DFT results

| compound | symmetry | system | functional | remark | result | observed |
|---|---|---|---|---|---|---|
| Zr4GeO10 | R-3m | - | SevenNet-l3i5 (machine-learned potential) | - | volume per atom 11.0 Å³/atom | - |
| trigonal ZnMgGa2Ge2 | P3m1, No. 156 | on the lattice of LiMgGa2Ge2 | PBEsol | - | mean nearest-neighbor separation 2.668 Å; average of the 14 shortest interatomic distances from the Zn site 3.051 Å | - |
| monoclinic Cu2CoNiO4 | C2/c, No. 15 | - | PBE+U | - | volume per atom 10.1 Å³/atom | - |
| TiNiGa | P-62m | - | r2SCAN | - | mean density of states in a window of roughly ±0.2 eV centred on EF 0.506 states/eV per atom | - |
| CuInCl4 | P2/m | - | HSEsol | - | calculated direct band gap 2.042 eV | - |
| Al4N3P | P3m1 | - | PBEsol | - | calculated VBM–CBM gap 0.00 eV | - |
| trigonal TaW2MoS8 | P3m1, No. 156 | - | r2SCAN+rVV10 | doubtful: it includes the strain energy of another functional's geometry | formation energy -1.05 eV atom⁻¹ | - |
| tetragonal ordered Zr0.5Hf0.5O2 | I-4m2, No. 119 | on the lattice of ZrTiO4 | PBEsol | - | frequency of the lowest Γ-point optical mode (negative values denote imaginary frequencies) -36.31 cm^-1; mean electronic dielectric constant ε∞ 4.331; n_avg (long-wavelength limit, mean over directions) 2.081; ne − no -0.056 | - |
| monoclinic Sc5AlN6 | Cm, No. 8 | on the lattice of Ga5AlN6 | HSE06 | - | calculated direct band gap 3.124 eV | - |
| zinc-blende CdTe | F-43m | - | LDA | - | volume per atom 33.6 Å³/atom | volume = 34.01 Å³/atom (diffraction) |
| rhombohedral AlInGa2O6 | R3, No. 146 | - | SevenNet-l3i5 (machine-learned potential) | - | Hill-averaged shear modulus GH 84.83 GPa; aggregate Young's modulus Y (VRH) 221.2 GPa; C11 341.8 GPa; C12 159.1 GPa; C13 103.8 GPa; C33 289.2 GPa | - |
| Al6N5As | Cm | - | PBE | - | mean density of states in a window of roughly ±0.4 eV centred on EF 0.030 states/eV per atom | - |
| trigonal CuAl | P3m1, No. 156 | - | LDA | - | mean density of states in a window of roughly ±0.2 eV centred on EF 0.311 states/eV per atom; ⟨vF⟩ 7.410 10⁵ m/s | - |
| tetragonal Hf2Ge2PI | P4mm, No. 99 | on the lattice of Hf2Si2PI | PBE | - | C44 39.30 GPa | - |
| tetragonal PbHfO2S | P4/mmm, No. 123 | on the lattice of BaHfO2S | PBEsol | - | mean nearest-neighbor separation 2.364 Å; average of the 12 shortest interatomic distances from the Pb site 3.180 Å | - |
| tetragonal ZnSnO2 | P4mm, No. 99 | on the lattice of CdSnO2 | PBE+D3(BJ) | - | calculated VBM–CBM gap 1.43 eV | - |
| RhTe2 | Pa-3 | - | AM05 | - | calculated VBM–CBM gap 0.00 eV | band gap = 0 eV (a metal, no gap) |
| rhombohedral NaLiNb2Se6 | R32, No. 155 | - | PBE | - | formation energy -0.70 eV atom⁻¹ | - |
| B1 lead(II) selenide | - | - | PBE | - | volume per atom 29.9 Å³/atom | volume = 28.71 Å³/atom (diffraction) |
| trigonal PtNiTe2 | P-3m1, No. 164 | -0.75% uniaxial strain along [1-100] | PBE | - | length of lattice vector a 4.144 Å; c 5.429 Å; density ρ 10.40 g/cm^3; mean nearest-neighbor separation 2.699 Å; distance from tellurium to the closest atom in its first coordination shell 2.693 Å; first-shell Te bond distance (max.) 2.805 Å | - |
| TlGeI3 | R3m | - | PBEsol | - | effective mass of electrons 0.16 m0 | - |
| trigonal zirconium ditelluride (ZrTe2) | P-3m1, No. 164 | +2% biaxial strain in the (0001) plane | PBE+D3(BJ) | - | volume per atom 29.0 Å³/atom | - |
| alpha-platinum(IV) oxide | P-3m1, No. 164 | +3.6% biaxial strain in the (0001) plane | GW (G0W0 from PBE) | - | calculated VBM–CBM gap 2.04 eV | PtO2 (P-3m1): band gap = 1.3 eV (film, optical) |
| monoclinic CoPt2NiSi4 | Pm, No. 6 | - | PBEsol | - | distance from platinum to the closest atom in its first coordination shell 2.366 Å; first-shell Pt bond distance (max.) 2.806 Å | - |